DFT results

La₂O₃ (Ia3̄), constrained to the Y₂O₃ lattice by r²SCAN+rVV10 => calculated bandgap 3.71 eV [experimental value: unstrained La2O3 (P-3m1): band gap 5.4 eV]
Ga7AlSb2As6 (R3) by GFN1-xTB (tight binding) => lowest optical phonon frequency at Γ (imaginary shown as negative) 50.98 cm⁻¹
Si₂GeN₄ (P1), +0.5% [010] uniaxial strain by GFN1-xTB (tight binding) => volume 11.9 Å³/atom
Fe₂CoNi (P2/m) by DFT-PBEsol => volume 10.8 Å³/atom
ZrTe₂, two-dimensional structure, biaxial strain ε∥ = +6% by DFT-PBEsol => EA 4.94 eV
Nb4CN2 (I4/mmm) by DFT-r2SCAN => a 4.421 angstrom, c-axis length 8.704 angstrom, crystallographic density Dx 8.035 g/cc, average nearest-neighbor distance ⟨dNN⟩ 2.150 angstrom, shortest N–neighbor distance in the first coordination shell 2.176 angstrom, longest N–neighbour distance in the first coordination sphere 2.211 angstrom
MgH₂O₂, two-dimensional structure by DFT-r2SCAN (remark: without LO-TO splitting) => highest optical phonon frequency at Γ 3921 cm⁻¹
InGaAs₂ (P3m1) by DFT-PBE => bulk elastic modulus 53 GPa
AuIn (P4/mmm) by DFT-PBE => volume 21.5 Å³/atom
AsAlO₃ (R3m) by HSE06@PBE => calculated bandgap 5.47 eV
In₂GaAlO₆ (P6̄m2) by DFT-PBEsol => bulk elastic modulus 192 GPa
hexagonal-diamond Ge, (101̄0)-plane biaxial strain: +2.4% by DFT-r2SCAN => volume 23.7 Å³/atom [experimental value: unstrained Ge (Fd-3m): volume 22.63 Å³/atom (diffraction)]
Sr₄GeBr₄ (P4̄3m), constrained to the Ca₄GeBr₄ lattice by DFT-PBEsol => average nearest-neighbor distance ⟨dNN⟩ 2.913 angstrom, ⟨dNN⟩ (Sr site, 5-fold coordination) 2.947 angstrom
YSc₅GaN₇ (Cm), (001)-plane biaxial strain: +0.8% by DFT-PBEsol => strain-induced change in total energy 1.775 meV atom⁻¹, ⟨σ∥⟩ (tension positive) 3.243 GPa
Y₂Te₂S (R3̄m) by PBE+D3(BJ) => ΔHf -1.59 eV per atom
Bi₂Te₂Se, two-dimensional structure, biaxial strain ε∥ = -2% by DFT-PBEsol => EA 4.26 eV
NaGdO₂ (I4₁/amd), (001) biaxial strain, ε∥ = +3%, ε⊥ = 0 by r²SCAN0 => calculated bandgap 5.88 eV
K6Si2O7 (P21/c), +2.4% uniaxial strain along [010] by DFT-r2SCAN => me* 0.48 m0
Ge₂N₂O (Cmc2₁), (001)-plane biaxial strain: -1.6% by HSE06@PBE => calculated bandgap 4.40 eV
NiAs-type MoN (P63/mmc), +2% biaxial strain in the (0001) plane by DFT-PBEsol => relative change in the (0001) interplanar spacing -1.138 %
Sb₄GaVO₁₀ (Cm), (001) biaxial strain, ε∥ = -2.4%, ε⊥ = 0 by DFT-PBE (remark: doubtful) => hole effective mass (harmonic mean over directions) 2.815 m0
HgZnS₂ (P3m1), +0.8% [0001] uniaxial strain by Stillinger-Weber (force field) => volume 22.4 Å³/atom
TaWIr2 (P4/mmm) by optB88-vdW => DOS within ~0.2 eV of EF 0.651 states/eV per atom, average band velocity magnitude at EF 6.089 10⁵ m/s
Cd₄ZnO₅ (I4/mmm) by DFT-PBE (remark: doubtful) => DOS within ~0.2 eV of EF 0.050 states/eV per atom
VReS₄, two-dimensional structure, uniaxial ε = +1.5% along the shortest lattice translation by revPBE => calculated lowest direct band-gap energy E_dir 1.275 eV
NbWS₃Se (P3m1) by DFT (LDA) => volume 18.2 Å³/atom
WMoS₂Se₂ (P6̄m2), (0001)-plane biaxial strain: -3.6% by GFN1-xTB (tight binding) (remark: doubtful: it relaxed to a cell whose proportions differ from the given one's by over 8%; without LO-TO splitting) => highest optical phonon frequency at Γ 459 cm⁻¹
KBiSn2O6 (Amm2) by SCAN (remark: doubtful: it includes the strain energy of another functional's geometry) => ΔHf -1.68 eV per atom
Ti2SSe3 (P3m1) by PBE+D3(BJ) => DOS within ~0.2 eV of EF 0.290 states/eV per atom, GH 31.26 GPa, VRH Young's modulus 75.54 GPa, C11 123.1 GPa, C12 26.72 GPa, C13 15.76 GPa
GaN (P6₃/mmc) by DFT-PBEsol => total (electronic + ionic) dielectric constant 52.6 [experimental value: GaN (wurtzite, P63mc): static permittivity 8.9 (298 K)]
MgZn₃O₄ (P3m1) by DFT-PBEsol => a 3.246 angstrom, c-axis length 10.35 angstrom, crystallographic density Dx 5.001 g/cc, average nearest-neighbor distance ⟨dNN⟩ 1.970 angstrom
Zn₂GeP₂I₂ (C2) by DFT-PBE => ΔHf -0.15 eV per atom